[HISS] ordered SnTe0.25S1.75 (P3m1, #156): calculated energy gap = 1.69 eV
[HSE06+D3(BJ)] Ti2SnSe6 (P-31m, #162), under an applied pressure of 0.5 GPa: calculated energy gap = 0.00 eV
[HSE] Pb2P2O5 (Immm): calculated energy gap = 0.00 eV
[optPBE-vdW] PbSn2S3 (P-3m1, #164), ε_[1-100] = -2.25%, uniaxial: calculated energy gap = 0.00 eV
[HSE06+D3] carbon dioxide (P42/mnm, #136), starting from the P42/mnm structure: calculated energy gap = 8.33 eV
[GGA-PBEsol] UMn2Ge2 (I4/mmm, #139), (001) biaxial strain, ε = +1.2%: calculated energy gap = 0.00 eV [experiment: unstrained UMn2Ge2 (ThCr2Si2 type, I4/mmm): band gap 0 eV (a metal, no gap)]
[r2SCAN+D3(BJ)] elemental silver (Im-3m, #229), ε_[001] = +2.4%, uniaxial: calculated energy gap = 0.00 eV [experiment: unstrained Ag (phase not stated): band gap 0 eV (a metal, no gap)]
[HSE06+D3(BJ)] Mo4SSe6Te (Cm): calculated energy gap = 1.17 eV
[GGA-PBEsol] ZrNiCuIn (F-43m, #216): calculated energy gap = 0.00 eV
[r²SCAN] Mg2HfTiN4 (P-1, #2), P2/m atomic arrangement (remark: doubtful: the cells may differ in a second way, such as a distortion that only some of them made, so their differences needn't come from the stated change): calculated energy gap = 0.94 eV
[rev-vdW-DF2] NiGa2S4 (C2/m), -1.5% biaxial strain in the (001) plane: calculated energy gap = 0.00 eV [experiment: unstrained NiGa2S4 (P-3m1): band gap 1.6 eV (0 K, indirect absorption edge against temperature)]
[HISS+SOC] Ga7AsSb6 (I-4m2, #119), in the unit cell of In7AsSb6 (remark: doubtful: so small a gap may close between the k-points): calculated energy gap = 0.06 eV
[HISS] Ru2PtAgAl6 (Amm2): calculated energy gap = 0.00 eV
[DD-r2SCANH] CuCNS (P63mc): calculated energy gap = 4.11 eV [experiment: band gap 3.6 eV]
[HSE] Al6In2N (Fm-3m, #225): calculated energy gap = 0.00 eV
[HSE06@PBE] ordered AlSb0.25As0.75 (Amm2, #38): calculated energy gap = 1.39 eV